Benchmark for C2H14Mn2N2O10P2 (P1)

Volume
- calculated, r²SCAN+U+rVV10: 8.46 Å³/atom
- lab: 8.48 Å³/atom (294 K, diffraction)